Au (I4/mmm); EAM (force field); mean atomic volume: 17 Å3/atom; vs measured: Au (Fm-3m): volume = 16.88 Å³/atom (293 K, diffraction)
LiAgAu2Br8 (P-1); HSE06@PBE; calculated electronic band gap: 1.5 eV
ZrCo₆Ge₆ (P6/mmm), +3% biaxial strain in the (0001) plane, other dimensions held; r2SCAN; DOS within ~0.4 eV of E_F: 0.671 states/eV per atom
Fe₇Ni (Cmmm); PBE; crystallographic density D_x: 8.194 g/cm³; mean nearest-neighbour distance: 2.450 Å; cell parameter a: 2.849 Å; cell length b: 3.997 Å; cell length c: 16.00 Å; Ni-site bond length averaged over the 8 nearest neighbours: 2.452 Å
ordered Cd₀.₇₅Zn₀.₂₅S (Cm); PBE; formation energy: -0.7 eV atom⁻¹
ordered Ba₀.₅Sr₀.₅TiO₃ (I4mm); PBE (remark: doubtful: the cell's symmetry or starting geometry may have kept it from a lower structure); calculated minimum direct energy gap: 1.863 eV; vs measured: Ba0.5Sr0.5TiO3 (alloy, Pm-3m): smallest direct gap = 3.96 eV (film, optical transmittance)
ordered Hf₀.₇₅Ti₀.₂₅O₂ (Pmmm); HSE06; calculated electronic band gap: 3.9 eV
Ti2Cr2Ni4Si7 (I4/mmm); PBE; formation energy: -0.5 eV atom⁻¹
MgTe (P63mc), +3% uniaxial strain along [11-20]; PBEsol; strain averaged over the two transverse directions: -1.106 %
CuVOTe (P4/nmm), +1% biaxial strain in the (001) plane, other dimensions held; PBEsol; magnetic moment: 0.5 μB/atom
ordered YSc₀.₅Al₀.₅N₂ (R-3m); PBE; mean atomic volume: 12 Å3/atom
Ti₂PN (P4/mmm); PBE; mean atomic volume: 13 Å3/atom